With DFT (r2SCAN), we obtain for Mn2Rh5CuB2 in P4/mbm, tetragonal a maximum spin moment within an atomic sphere of 4.06 μB and an energy of the most stable non-altermagnetic spin configuration with respect to the most stable altermagnetic one of -48 meV per magnetic atom.
Calculations on Mn3Al10 in P63/mmc, hexagonal with DFT (r2SCAN) yield a maximum spin moment within an atomic sphere of 2.35 μB and an energy of the most stable non-altermagnetic spin configuration with respect to the most stable altermagnetic one of -112 meV per magnetic atom.
With DFT (r2SCAN), we obtain for YMn4Al8 in I4/mmm, tetragonal a maximum spin moment within an atomic sphere of 2.74 μB and an energy of the most stable non-altermagnetic spin configuration with respect to the most stable altermagnetic one of -67 meV per magnetic atom.
Calculations on CsAgPuSe3 in Cmcm with r2SCAN+rVV10 yield a maximum spin moment within an atomic sphere of 4.29 μB and an energy of the most stable non-altermagnetic spin configuration with respect to the most stable altermagnetic one of -20 meV per magnetic atom.
Calculations on Zr2CoCu in P21/m, monoclinic with DFT (r2SCAN) yield a maximum spin moment within an atomic sphere of 0.75 μB.
With DFT (r2SCAN), we obtain for Pd3RhO6 in Cmmm, orthorhombic a maximum spin moment within an atomic sphere of 0.46 μB.
Calculations on VPt6Al in P4/mmm with DFT (r2SCAN) yield a maximum spin moment within an atomic sphere of 1.39 μB.
With DFT (r2SCAN), we obtain for CuSeO4 (copper selenate) in Pnma, orthorhombic a maximum spin moment within an atomic sphere of 0.69 μB, a splitting between spin-up and spin-down bands averaged over the top 1 eV of filled states of 0.018 eV, an average spin splitting in the lowest 1 eV of unoccupied states of 0.002 eV and an energy of the most stable non-altermagnetic spin configuration with respect to the most stable altermagnetic one of 1.5 meV per magnetic atom. As measured, CuSeO4 (Pnma) has an ordered moment of 0.9 μB (for Cu, give or take 0.1, at 7.2 K, by neutron diffraction, on a powder).